Calculated properties

Q: What does HSE12 give for Ag3SbO4 (P-43n, cubic) (uniaxial strain ∥ [110]: -1%) (remark: doubtful)?
A: The computed band gap is 1.19 eV.

Task: estimate the PET-OMAD-S (machine-learned potential) result for ordered Ga0.5Al0.5BN2 (Amm2, orthorhombic) (biaxially strained by +0.8% in the (001) plane).
Answer: directionally averaged lattice thermal conductivity κ_L at 300 K 58.46 W m⁻¹ K⁻¹ and Tr(κ_L)/3 at 300 K with zero isotopic mass variance 61.43 W m⁻¹ K⁻¹

Task: estimate the HSE06 result for GaAl2N3 (gallium aluminum nitride) (I4/mmm, tetragonal) (-2.4% biaxial strain in (001), no Poisson relaxation).
Answer: computed band gap 4.32 eV
Measurements on GaAl2N3 (alloy, P63mc) find a band gap of 4.87 eV (film, optical transmittance and reflectance).

Task: estimate the PBEsol+DMFT result for HfTaNbRu3 intermetallic (P4mm, tetragonal).
Answer: largest long-lived d-shell local moment in the paramagnetic state 0.172 μ_B, largest unscreened (instantaneous) d-shell local moment 1.740 μ_B and m*/m_band 1.153

Task: estimate the r²SCAN result for AuCuCl6 (gold copper chloride) (R-3, rhombohedral).
Answer: cell volume per atom 22.4 A^3/atom

Task: estimate the PET-MAD-S 1.6 (machine-learned potential) result for KNaBaSn intermetallic (F-43m, cubic).
Answer: elastic stiffness constant C11 12.23 GPa, elastic stiffness constant C12 12.78 GPa and elastic stiffness constant C44 2.55 GPa

Q: What does DD-RSH-CAM give for ordered Mg0.5Cd0.25Zn0.25Se (Amm2, orthorhombic)?
A: The computed lowest direct band-gap energy E_dir is 3.197 eV.

Task: estimate the HSE06 result for Ga6AlN7 (gallium aluminum nitride) (R3m, rhombohedral).
Answer: computed band gap 3.22 eV

Q: What does r²SCAN give for WMo2 (P-1) (-1.5% biaxial strain in the (010) plane)?
A: The distance from Mo to its farthest first-shell neighbor is 2.767 angstrom and the strain perpendicular to the (010) plane is 1.343 %.

Task: estimate the r²SCAN result for BaP2 (barium phosphide) (I41/amd, tetragonal).
Answer: cell volume per atom 25.0 A^3/atom

Task: estimate the HSE06 result for Ti2TaCu3 (P2/m).
Answer: computed band gap 0.00 eV

Task: estimate the PET-OMat-S (machine-learned potential) result for Fe5Sn intermetallic (Cmmm, orthorhombic).
Answer: cell volume per atom 13.2 A^3/atom

Q: What does LDA give for HfNb2RuN4 (hafnium niobium ruthenium nitride) (P3m1, trigonal)?
A: The heat of formation is -1.04 eV/atom.

Q: What does PET-OMat-S+D3(BJ) (machine-learned potential) give for KZn2InSe4 (I222) (remark: without LO-TO splitting)?
A: The highest phonon wavenumber at q = 0 (without LO–TO splitting) is 310 1/cm.

Task: estimate the EAM (force field) result for beta-TiCu3 (ε = -3% along [010], all other strain components zero).
Answer: lowest zone-center optical phonon frequency (negative if imaginary) 82.20 1/cm

Q: What does HSE06 give for Mg3PtGa3Ge2 (magnesium platinum gallium germanide) (P-62m, hexagonal)?
A: The bulk modulus K is 81 GPa.

Task: estimate the PET-MAD-S 1.6 (machine-learned potential) result for ordered Ge0.6875Sn0.3125 (P3m1, trigonal).
Answer: cell volume per atom 26.9 A^3/atom

Q: What does HSE06+D3(BJ) give for CuSbS4 (C2/c, monoclinic)?
A: The m_e* is 0.61 m0.

Q: What does rev-vdW-DF2 give for ordered Zr2Ge0.5Si0.5 (I422, tetragonal)?
A: The density of electronic states g(E) within roughly 0.4 eV on either side of the Fermi level is 0.591 states/eV per atom.

Task: estimate the HSE06 result for NaBeAs (P-6m2).
Answer: cell volume per atom 19.0 A^3/atom
Experiment gives NaBeAs (P63/mmc) a volume of 18.85 Å³/atom (diffraction).

Q: What does HSE06 give for Cs3CuF6 (cesium copper fluoride) (P-1, triclinic) (at p = 4 GPa)?
A: The computed band gap is 3.94 eV.

Q: What does r2SCAN+SOC give for Zr2AuAl3 intermetallic (R-3m, rhombohedral)?
A: The density of electronic states g(E) within roughly 0.2 eV on either side of the Fermi level is 0.656 states/eV per atom.

Q: What does HSE06 give for Cs2SrPbBi2 intermetallic (P-4m2, tetragonal)?
A: The heat of formation is -0.57 eV/atom.

Task: estimate the r2SCAN+SOC result for LiAg3HfSe4 (P-43m).
Answer: heat of formation -0.78 eV/atom